Calculated properties

Calculations on Ga substituting for Hg (site 2 of 2) in Hg2GeSe4 (I-4) (1 in 10) with HSE06 (remark: doubtful: the k-mesh, or the interpolation on it, may be too coarse) yield a calculated maximum bandgap in the neighbourhood of the Fermi energy of 1.241 eV. Experiment gives undoped Hg2GeSe4 (I-4) an optical gap of 1.17 eV (at an unstated temperature, by diffuse reflectance).

Calculations on CsRbSb2S4 (C2) with r²SCAN+D4+SOC yield a directional harmonic mean hole mass ⟨1/mh*⟩⁻¹ of 1.945 mₑ.

Calculations on the (0001) facet of In2Te3 (R-3c) (10.0 Å film) with r2SCAN yield an E_vac − E_CBM of 5.3 eV.

With r2SCAN, we obtain for the (10-11) facet of Sc4HfAl2 (R-3m) (8.2 Å film) a surface energy per unit area of 1.6 J m⁻².

Calculations on V substituting for Mo in NbMoCr4 (F-43m) (1 in 4) with AM05 (remark: doubtful: it includes the strain energy of another functional's geometry) yield an energy of substitution of -0.2 eV.

Calculations on the (001) facet of Fe2Pd6Au (Fmmm) (11.7 Å film) with HSE06 (remark: doubtful: the cells may be in different spin or electronic states, so their differences needn't come from the stated change) yield an electron work function of 4.6 eV.

Calculations on the (11-20) surface of Ti2In2N (R-3m) (10.9 Å film) with HSE06 yield a D(E) averaged from about 0.2 eV below to about 0.2 eV above EF of 0.422 states/eV per atom.

Calculations on Y6RhZn5 (Cmmm) with MACE-MPA-0 (machine-learned potential) yield a min. optical phonon freq. at Γ (imag. as negative) of 47.83 cm-1.

Calculations on the (10-10) facet of Al3AsSb2 (P63mc) (7.3 Å film) with HSE06 yield an ionization potential (IP) of 5.3 eV.

Calculations on the (100) facet of MgAg2SiTe4 (I-42m) (12.6 Å film) with PBEsol yield an ionization potential (IP) of 5.4 eV.

With PBEsol, we obtain for Cs3Te2Se2 (P-1) a volume of 45 Å^3/atom.

Calculations on the (110) surface of Y2CoZn (P4/mmm) (7.2 Å film) with HSEsol yield a spin polarization P close to the Fermi level of -12.33 % and a largest single-site spin moment (m_max) of 1.713 Bohr magnetons.

Calculations on the (100) facet of Ni7Si3 (C2/m) (17.9 Å film) with BEEF-vdW yield a D(E) averaged from about 0.2 eV below to about 0.2 eV above EF of 0.507 states/eV per atom.

With PBEsol, we obtain for SmTaO4 (P2/c) a calculated maximum bandgap in the neighbourhood of the Fermi energy of 2.249 eV and a calculated energy of the lowest unoccupied state relative to the highest occupied state of 0.000 eV. Measurements on SmTaO4 (C2/c) find an optical gap of 3.68 eV (diffuse reflectance).

Calculations on a Ti(Ta) center (site 1 of 2) in 6R-TaS2 (1 in 8) with BEEF-vdW (remark: doubtful: it includes the strain energy of another functional's geometry) yield an energy of substitution of -1.0 eV.

With r²SCAN+D3(BJ), we obtain for Hg substituting for In in MgAg2InF7 (Imma) (1 in 4) a total spin magnetic moment of the cell of 1 Bohr magnetons and a largest single-site spin moment (m_max) of 0.338 Bohr magnetons.

Calculations on In5N2P3 (Cm) with HISS yield a calculated band-gap energy of 0.4 eV.

Calculations on Ir4NbSn7 (Amm2) (middle pair) with revTPSS yield a D(E) averaged from about 0.4 eV below to about 0.4 eV above EF of 0.388 states/eV per atom.

With r2SCAN, we obtain for a Be(Co) center in hcp Co (1 in 36) an energy of substitution of 0.0 eV.

Calculations on an Au(Ir) center in Mg3Ir2Cu (C2/m) (1 in 8) with r2SCAN yield a length of lattice vector a of 4.354 Å, a length of lattice vector b of 13.11 Å, a lattice constant c of 3.148 Å, a ⟨d⟩ from the doped site to its 14 NNs of 2.899 Å and a volume change per atom of 1.469 %.

Calculations on VPtSe3Te (Pm) with HSE06+D3(BJ) (remark: doubtful: it includes the strain energy of another functional's geometry) yield a formation energy of -0.6 eV atom⁻¹.

Calculations on a V(Zr)× center (site 2 of 4) in HfZr4TiN6 (P3m1) (36-atom cell, from the pure elements) with r²SCAN+SOC yield a defect formation enthalpy ΔHf of 2.9 eV.

Calculations on the (001) facet of Ir8Rh2Co (C2/m) (5.8 Å film) with r2SCAN yield a D(E) averaged from about 0.2 eV below to about 0.2 eV above EF of 1.299 states/eV per atom, a spin polarization P close to the Fermi level of -6.12 % and a largest single-site spin moment (m_max) of 2.162 Bohr magnetons.

Calculations on a P(Se) center in In3Se (R-3m) (1 in 7) with r²SCAN+SOC yield a D(E) averaged from about 0.4 eV below to about 0.4 eV above EF of 0.362 states/eV per atom.

With HSE06, we obtain for a Bi(Ta) center in Ta2GaC MAX phase (1 in 16) a D(E) averaged from about 0.4 eV below to about 0.4 eV above EF of 0.281 states/eV per atom.

Calculations on a neutral K interstitial in KGeVCl6 (P312) (27-atom cell) with r²SCAN+D3(BJ)-ATM yield a total spin magnetic moment of the cell of 7 Bohr magnetons and a largest single-site spin moment (m_max) of 2.128 Bohr magnetons.

With PBEsol, we obtain for a Nb(Zr) center in Mg2ZrRh4Ge (P4/mmm) (1 in 4) an energy of substitution of 1.2 eV.

Calculations on Li substituting for Fe in L12 Fe3Pt (Pm-3m) (1 in 24) with r2SCAN (remark: doubtful: the cells may differ in a second way, such as a distortion that only some of them made, so their differences needn't come from the stated change) yield a D(E) averaged from about 0.4 eV below to about 0.4 eV above EF of 0.700 states/eV per atom and a spin polarization P close to the Fermi level of -69.84 %.

With HSE06, we obtain for the (100) surface of Zn3Se2Te (I-4m2) (8.2 Å film) an ionization potential (IP) of 5.9 eV.

Calculations on a neutral C vacancy in Na2CS3 (C2/c) (36-atom cell, from the pure elements) with HSE06 (remark: doubtful: it includes the strain energy of another functional's geometry) yield a defect formation enthalpy ΔHf of -0.3 eV.

With LDA, we obtain for Au3In5Sb (Imm2) a calculated band-gap energy of 0.0 eV.

With PET-MAD-S 1.6 (machine-learned potential), we obtain for Ca3TaN3 (Cmcm) a volume of 17 Å^3/atom.